{"compound": "AgNO2", "space_group": "Imm2", "method": "PBEsol", "atomic volume [Å^3/atom]": 13.3, "experiment": "volume 14.10 Å³/atom (diffraction)"}
{"compound": "YNaAsBr", "space_group": "R3m", "system": "under biaxial strain of -1% in the (0001) plane", "method": "PBE", "strain-induced change in total energy [meV atom⁻¹]": 1.571, "mean biaxial stress (tension positive) [GPa]": -0.823}
{"compound": "NbTa2Rb3O9", "space_group": "P-3m1", "method": "SevenNet-l3i5 (machine-learned potential)", "B0 [GPa]": 179}
{"compound": "PdAs", "space_group": "Cmc21", "system": "at the lattice parameters of NiAs", "method": "vdW-DF2", "density of states within about 0.4 eV of the Fermi energy [states/eV per atom]": 0.413}
{"compound": "TiHfPb2O6", "space_group": "Fm-3m", "system": "+2.4% strain applied along the [110] axis", "method": "PBEsol", "electron band mass [m₀]": 0.29}
{"compound": "WMo2", "space_group": "P-3m1", "system": "+1.2% uniaxial strain along [0001]", "method": "PET-OMAD-S (machine-learned potential)", "remark": "without LO-TO splitting", "maximum zone-center phonon frequency (no LO-TO splitting) [cm-1]": 233}
{"compound": "Bi2Te2Se", "space_group": "R3m", "system": "-1.6% uniaxial strain along [1-100]", "method": "PBE+D3(BJ)", "unit-cell edge length a [Å]": 4.262, "unit-cell parameter c [Å]": 29.71, "D_calc [g/cm3]": 7.936, "⟨dNN⟩ [Å]": 3.012, "shortest Bi–X distance (X in the first shell) [Å]": 2.892, "longest Bi bond length in the first coordination shell [Å]": 3.261, "experiment": "unstrained Bi2Te2Se (kawazulite, R-3m): density 8.08 g/cm³ (calculated from X-ray cell)"}
{"compound": "Ti2Pd2GeSi", "space_group": "Pmn21", "system": "on the lattice of Ti2Ni2GeSi", "method": "vdW-DF-C09", "remark": "doubtful: the average over energy may be far from the value at the Fermi level itself, and can even change the other way", "density of states within about 0.4 eV of the Fermi energy [states/eV per atom]": 0.377}